DFT results

With r2SCAN, we obtain for monoclinic GaAl3As2PSb (space group Pm, No. 6) a volume of 23.8 Å³ per atom.
Calculations on rhombohedral ZrSe2 (space group R-3m, No. 166) (+0.75% biaxial strain in the (0001) plane) with LDA yield a volume of 25.0 Å³ per atom.
Calculations on Ti2Mo3WC3 (space group P3m1) with HSE06 yield a volume of 12.3 Å³ per atom.
Experimentally, InGaO3 (P63/mmc) at ambient pressure has a volume of 11.42 Å³/atom (diffraction). Calculations on hexagonal InGaO3 (space group P63/mmc) (at 3 GPa) with r2SCAN yield a volume of 11.3 Å³ per atom.